Calculated properties

[DFT (PBEsol)] YScInN3 (I4mm): elastic constant C13 = 121.3 GPa, elastic constant C33 = 276.2 GPa, elastic constant C44 = 116.7 GPa, Poisson's ratio (Hill average) = 0.242, longitudinal speed of sound in a polycrystal = 7.194 km/s, transverse speed of sound in a polycrystal = 4.195 km/s
[DFT (PBEsol)] 2H-AlP: elastic constant C13 = 45.93 GPa, elastic constant C33 = 171.9 GPa, elastic constant C44 = 35.92 GPa, Poisson's ratio (Hill average) = 0.283, Vickers hardness (empirical estimate) = 6.655 GPa, longitudinal speed of sound in a polycrystal = 7.872 km/s [expt.: AlP (zincblende, F-43m): Knoop hardness 500 kgf/mm², or 4.9 GPa]
[DFT (PBEsol)] GeC (R-3m), +1.2% uniaxial strain along [0001]: elastic constant C13 = 27.76 GPa, elastic constant C33 = 389.7 GPa, elastic constant C44 = 95.97 GPa, energy relative to the unstrained cell = 2.145 meV/atom, uniaxial stress, positive in tension = 4.844 GPa, Poisson's ratio (Hill average) = 0.169
[r2SCAN meta-GGA] NbMo2 (I4/mmm): elastic constant C13 = 146.4 GPa, elastic constant C33 = 412.9 GPa, elastic constant C44 = 83.05 GPa, Drude plasma energy (mean over directions) = 7.269 eV, Drude plasma energy (in the basal plane) = 7.520 eV, Drude plasma energy (along c) = 6.738 eV
[DFT (PBEsol)] Hf2CO (R-3m): elastic constant C13 = 146.3 GPa, elastic constant C33 = 345.8 GPa, elastic constant C44 = 133.0 GPa, Drude plasma energy (mean over directions) = 6.047 eV, Drude plasma energy (in the basal plane) = 6.889 eV, Drude plasma energy (along c) = 3.847 eV
[DFT (PBEsol)] AlBAs2 (P-4m2), +1% biaxial strain in the (001) plane: elastic constant C13 = 59.95 GPa, elastic constant C33 = 177.9 GPa, elastic constant C44 = 72.93 GPa, energy relative to the unstrained cell = 1.839 meV/atom, mean in-plane stress, positive in tension = 1.657 GPa, Poisson's ratio (Hill average) = 0.224
[r2SCAN meta-GGA] alpha-Ti: elastic constant C13 = 76.36 GPa, elastic constant C33 = 198.6 GPa, elastic constant C44 = 51.90 GPa, Drude plasma energy (mean over directions) = 3.915 eV, Drude plasma energy (in the basal plane) = 3.851 eV, Drude plasma energy (along c) = 4.040 eV [expt.: C13 66 GPa (α (hcp), single crystal, 298 K), C33 181 GPa (α (hcp), single crystal, 298 K), C44 46.7 GPa (hexagonal, single crystal, 293 K), plasma energy 2.52 eV (Drude fit by eye to infrared optical constants)]
[r2SCAN meta-GGA] TaNbC2 (P-6m2): elastic constant C13 = 138.1 GPa, elastic constant C33 = 746.8 GPa, elastic constant C44 = 53.06 GPa, Poisson's ratio (Hill average) = 0.322, longitudinal speed of sound in a polycrystal = 6.472 km/s, transverse speed of sound in a polycrystal = 3.315 km/s
[DFT (PBEsol)] chalcopyrite LiGaTe2 (I-42d): elastic constant C13 = 25.87 GPa, elastic constant C33 = 41.50 GPa, elastic constant C44 = 18.40 GPa, Poisson's ratio (Hill average) = 0.315, longitudinal speed of sound in a polycrystal = 3.131 km/s, transverse speed of sound in a polycrystal = 1.626 km/s
[DFT (PBEsol)] TiSiC2 (R3m): elastic constant C13 = 101.9 GPa, elastic constant C33 = 372.4 GPa, elastic constant C44 = 23.56 GPa, Poisson's ratio (Hill average) = 0.348
[DFT (PBEsol)] NiAg3 (P-6m2): elastic constant C13 = 84.73 GPa, elastic constant C33 = 221.3 GPa, elastic constant C44 = 32.09 GPa, Drude plasma energy (mean over directions) = 5.975 eV, Drude plasma energy (in the basal plane) = 6.241 eV, Drude plasma energy (along c) = 5.404 eV
[DFT (PBEsol)] CaTa2O6 (P-31m): elastic constant C13 = 59.24 GPa, elastic constant C33 = 106.4 GPa, elastic constant C44 = 42.87 GPa, Poisson's ratio (Hill average) = 0.296, longitudinal speed of sound in a polycrystal = 5.117 km/s, transverse speed of sound in a polycrystal = 2.753 km/s